DFT results

| Compound | Space group | System | Theory | Remark | Result | experiment |
|---|---|---|---|---|---|---|
| HP3-silicon(IV) sulfide | - | neutral S-on-Si antisite, supercell of 24 atoms, under silicon-rich conditions | PBE | - | defect formation enthalpy ΔH_f 5.18 eV | - |
| elemental potassium (K) | Im3̄m | - | PBE | - | lattice parameter a 5.237 angstrom; crystallographic density D_x 0.904 g/cm³; mean nearest-neighbour (NN) spacing 4.536 angstrom; shortest interatomic contact 4.536 angstrom | a = 5.23 Å, density 862 kg/m³, or 0.862 g/cm³ (cubic, 298 K) |
| SiGe | P1 | neutral Ge self-interstitial, supercell of 48 atoms, under germanium-rich conditions | SCAN | doubtful: it includes the strain energy of another functional's geometry | defect formation enthalpy ΔH_f 4.00 eV | - |
| Al | Fm-3m | (111) surface, 11.7 Å film | WC | doubtful: it includes the strain energy of another functional's geometry | surface energy per unit area 0.93 J m-2 | Al (fcc, Fm-3m): mean surface energy 1.1 J/m² |
| L10 FeNi | P4/mmm | (110) surface, 8.7 Å film | PBE | - | electronic density of states near the Fermi level (within about 0.2 eV) 0.893 states/eV per atom; spin polarization near the Fermi level -61.89 %; largest atomic spin magnetic moment 2.951 Bohr magnetons | - |
| Cd₃HgCl₅Br₃ | Cm | ultrathin sheet, 1L nanosheet | HSE06@PBE | - | calculated E_gap 3.88 eV | - |
| Sn3Se4S2 | P-1 | - | GLLB-SC | - | calculated min. direct gap 1.816 eV | - |
| (001) TaVO₅ surface | P2₁/m | 12.4 Å thick | HSE06 | - | E_vac − E_VBM 6.85 eV | - |
| CdInS2Br | C2/m | - | PET-MAD-S 1.6 (machine-learned potential) | - | V/N 24.3 A^3/atom | - |
| WMo2S3Se3 | Cm | sheet, 2 layers | optB86b-vdW | doubtful | conduction band minimum below the vacuum level 3.94 eV | - |
| Nb₂ZrTiO₈ | I4̄2m | - | MACE-MPA-0 (machine-learned potential) | - | elastic stiffness c11 346.9 GPa; elastic stiffness c12 157.3 GPa; elastic stiffness c13 112.3 GPa; elastic stiffness c33 261.7 GPa; elastic stiffness c44 -554.8 GPa; highest Γ-point phonon frequency of the simulation cell 650.8 cm-1 | - |
| LiH₂N | C2 | Cd dopant on a Li site (4-fold site), substitution level 1/8 | LDA | doubtful: it includes the strain energy of another functional's geometry | ΔE_sub 3.46 eV | - |
| (010) α-PbO2-type germanium(IV) oxide surface | Pbcn | 10.8 Å thick | rigid-ion Morse (force field) | - | surface energy per unit area 1.71 J m-2 | - |
| (100) Mg₄ZnO₅ surface | C2/m | 17.2 Å thick | PBEsol | - | calculated E_gap 0.29 eV | - |
| In₂TeSe | P4/mmm | - | PBE+D3(BJ) | - | electronic density of states near the Fermi level (within about 0.4 eV) 0.392 states/eV per atom; enthalpy of mixing ΔH_mix from the Fm3̄m end members InTe and InSe 24.76 meV atom⁻¹ | - |
| (112̄0) Ga₂NP surface | P3m1 | 3.6 Å thick | PBEsol | - | conduction band minimum below the vacuum level 3.15 eV | - |
| aluminium antimonide (AlSb) | I4̄m2 | - | PBEsol | - | lattice parameter a 5.426 angstrom; unit-cell edge length c 3.090 angstrom; crystallographic density D_x 5.429 g/cm³; mean nearest-neighbour (NN) spacing 2.821 angstrom; shortest interatomic contact 2.821 angstrom | AlSb (F-43m): density 4.26 g/cm³ (300 K) |
| β-tridymite silicon(IV) oxide | P6₃/mmc | - | LDA | - | V/N 16.7 A^3/atom | volume 15.23 Å³/atom (diffraction) |
| germanium(II) sulfide (GeS) | - | I dopant on a S site in a sheet, substitution level 1/16 | PBE | - | ΔE_sub 1.48 eV | - |
| (101̄0) NiAs-type PtSn surface | P6₃/mmc | 14.3 Å thick | PBE | - | electronic density of states near the Fermi level (within about 0.2 eV) 0.435 states/eV per atom | - |
| manganese bismuthide (MnBi) | P6₃/mmc | (101̄0) surface plane, 14.9 Å thick | rev-vdW-DF2 | - | WF 4.52 eV | - |
| Li₂PtOsO₆ | R3̄ | Nb dopant on an Os site, substitution level 1/4 | PBE | doubtful | ΔE_sub -5.60 eV | - |
| Ge4N4OS | Cm | - | PBE+D3(BJ) | - | calculated widest gap in the density of states around E_F 2.633 eV; calculated electronic gap between occupied and empty levels 2.633 eV | - |
| Ca₂Ir₂S₅O | Amm2 | - | PBE | - | average distance from S to its 2 nearest neighbors 2.394 angstrom | - |